Calculations on zirconium trialuminide (space group R-3m) with DFT (PBEsol) yield a C33 of 214.1 GPa, a C44 of 73.80 GPa, a max. Γ phonon freq. (computed cell) of 329.2 cm-1, a VRH Poisson's ratio of 0.222, a polycrystalline longitudinal sound velocity of 7.028 km s⁻¹ and a speed of sound (shear waves, polycrystal) of 4.201 km s⁻¹. As measured, ZrAl3 (I4/mmm) has a Poisson's ratio of 0.19 (single crystal).